Computed values

| compound | symmetry | case | functional | remark | result | experimental value |
|---|---|---|---|---|---|---|
| Hf3ZrS2Se6 | P3m1 | neutral Se vacancy (site 6 of 6), 36-atom cell | rVV10 | - | computed widest gap near the Fermi level 0.280 eV; computed gap between filled and empty levels 0.000 eV | - |
| half-Heusler GdNiBi | - | - | CAM-B3LYP | - | computed widest gap near the Fermi level 2.329 eV; computed gap between filled and empty levels 2.329 eV; largest spin moment on one atom 7.072 μB | - |
| rhombohedral BiAlO3 | - | Sb_Bi defect, 12.5% Sb substitution | TPSSh | - | computed widest gap near the Fermi level 3.554 eV; computed gap between filled and empty levels 3.554 eV | - |
| Na2Pd3O4 | Immm | - | DFT-HSE06 | - | computed widest gap near the Fermi level 1.984 eV; computed gap between filled and empty levels 1.984 eV | - |
| Sr2CuO2Cl | R-3m | neutral V_Cl defect, supercell of 24 atoms | TASK | doubtful | computed widest gap near the Fermi level 2.135 eV | - |
| In3GaP4 | Pm | - | r2SCAN+rVV10 | - | computed widest gap near the Fermi level 1.040 eV; computed gap between filled and empty levels 1.040 eV | In0.75Ga0.25P (P63mc): band gap = 1.6 eV (nanostructure, 10 K, photoluminescence assigned to band-to-band emission) |
| beta-cristobalite SiO2 | I-42d | Bi_Si defect, 25% Bi substitution | DFT-r2SCAN | - | computed widest gap near the Fermi level 4.023 eV; computed gap between filled and empty levels 0.928 eV | undoped SiO2 (quartz, P3121): band gap = 9.0 eV (approximate) |
| SnB2TiO6 | R-3 | neutral V_O defect, supercell of 40 atoms | DD-r2SCANH | - | computed widest gap near the Fermi level 2.335 eV; computed gap between filled and empty levels 2.335 eV | - |
| Hf2SnGeO8 | P2/m | neutral Ge_Hf defect, supercell of 24 atoms | r2SCAN+D3(BJ) | - | computed widest gap near the Fermi level 2.327 eV; computed gap between filled and empty levels 2.327 eV | - |
| Li2TiTeO6 | R3 | Zr_Ti defect, on 1 of 4 sublattice sites | DFT-r2SCAN | - | computed widest gap near the Fermi level 2.935 eV; computed gap between filled and empty levels 2.935 eV | undoped Li2TiTeO6 (Pnn2): band gap = 3.67 eV |
| MnTeMoO6 | - | Cl substituting for O (3-fold site) in a sheet, 1 in 24 | DFT-HSE06 | not the ground state; doubtful | computed widest gap near the Fermi level 1.628 eV | - |
| LiAlP2S6 | - | Se substituting for P in a sheet, 1 in 8 | DFT-r2SCAN | doubtful | computed widest gap near the Fermi level 0.886 eV | - |
| CaZnO2 | Pnma | neutral O vacancy (5-fold site), 32-atom cell | DFT-r2SCAN | - | computed widest gap near the Fermi level 2.152 eV; computed gap between filled and empty levels 2.152 eV | - |
| Mg2Cd2ZnTe5 | Cm | neutral Cu_i defect, supercell of 40 atoms | DFT (LDA) | - | computed widest gap near the Fermi level 0.692 eV; computed gap between filled and empty levels 0.000 eV | - |
| MgCdS2 | P3m1 | - | revM06 | - | computed widest gap near the Fermi level 4.272 eV; computed gap between filled and empty levels 4.272 eV | - |
| Sc3In3Ga2N8 | C2/m | neutral Ga_In defect (site 1 of 2), supercell of 48 atoms | DFT-HSE06 | - | computed widest gap near the Fermi level 2.510 eV; computed gap between filled and empty levels 2.510 eV | - |
| RbZn2BO3Br2 | R32 | Hg_Zn defect, on 1 of 8 sublattice sites | DFT-r2SCAN | - | computed widest gap near the Fermi level 3.414 eV; computed gap between filled and empty levels 3.414 eV | undoped RbZn2BO3Br2 (R32): optical gap = 5.79 eV (UV absorption edge) |
| Cd5HgS2Se4 | P3 | Ag substituting for Cd (next to 1 S and 3 Se), 1 in 15 | DD-PBE0 | - | computed widest gap near the Fermi level 0.691 eV; largest spin moment on one atom 0.105 μB | - |
| Pb3O4 | P4_2/mbc | Sb_Pb defect (6-fold site), on 1 of 12 sublattice sites | TASK | - | computed widest gap near the Fermi level 1.339 eV; computed gap between filled and empty levels 0.000 eV | Pb3O4 (P42/mbc): band gap = 2.1 eV (n-type) |
| Ga2Al5N7 | Imm2 | C_N defect (site 2 of 4), 2.86% C substitution | HISS | doubtful | computed widest gap near the Fermi level 2.519 eV | - |
| GeBi4Te7 | P-3m1 | Au substituting for Bi (site 2 of 2), 1 in 12 | DD-RSH-CAM | - | computed widest gap near the Fermi level 0.407 eV; computed gap between filled and empty levels 0.191 eV | undoped GeBi4Te7 (P-3m1): band gap = 0.21 eV (powder, temperature dependence of resistivity in the intrinsic region) |
| BaSr3O4 | Pm-3m | P substituting for O (next to 6 Sr), 1 in 16 | BEEF-vdW | - | computed widest gap near the Fermi level 2.446 eV; computed gap between filled and empty levels 0.000 eV | - |
| ScVP2O8 | C2/m | neutral O vacancy (site 3 of 3), 36-atom cell | DFT-r2SCAN | - | computed widest gap near the Fermi level 0.869 eV; computed gap between filled and empty levels 0.869 eV | - |
| ZrTi3O8 | P-4m2 | neutral V_Ti defect (site 2 of 2), supercell of 48 atoms | DSH | - | computed widest gap near the Fermi level 2.839 eV; computed gap between filled and empty levels 1.306 eV; net spin moment of the cell 4 μB; largest spin moment on one atom 1.290 μB | - |
| LaScB2O6 | R-3 | Y_La defect, on 1 of 4 sublattice sites | r2SCAN+D3(BJ)-ATM | - | computed widest gap near the Fermi level 5.238 eV; computed gap between filled and empty levels 5.238 eV | - |
| FeSeO4 | Pmn2_1 | - | DFT-HSE06 | not the ground state; doubtful | computed widest gap near the Fermi level 2.538 eV | - |
| HgZn5SeTe5 | Cm | - | DFT-PBEsol | - | computed widest gap near the Fermi level 0.515 eV; computed gap between filled and empty levels 0.515 eV | - |
| Ba2NbN3 | C2/c | neutral V_Nb defect, supercell of 24 atoms | DD-PBE0 | - | computed widest gap near the Fermi level 1.211 eV; computed gap between filled and empty levels 0.810 eV; net spin moment of the cell 5 μB; largest spin moment on one atom 1.593 μB | - |
| Ga2AlN3 | Cc | - | DFT-HSE06 | - | computed widest gap near the Fermi level 3.968 eV; computed gap between filled and empty levels 3.968 eV | Ga2AlN3 (alloy, P63mc): band gap = 4.09 eV (film, photoluminescence peak) |
| Ga7Te10 | R32 | Pt_Te defect (site 3 of 5), on 1 of 20 sublattice sites | Hartree-Fock | - | computed widest gap near the Fermi level 6.813 eV; computed gap between filled and empty levels 6.813 eV | - |
| Cd2HgSeTe2 | P3m1 | neutral H_i defect, supercell of 36 atoms | DFT-HSE06 | - | computed widest gap near the Fermi level 0.450 eV; computed gap between filled and empty levels 0.000 eV | - |
| wurtzite-stannite Cu2ZnGeS4 | Pmn2_1 | Pt_Cu defect, on 1 of 8 sublattice sites | DFT-r2SCAN | - | computed widest gap near the Fermi level 0.458 eV; computed gap between filled and empty levels 0.305 eV | undoped Cu2ZnGeS4 (orthorhombic, Pmn21): band gap = 2.2 eV |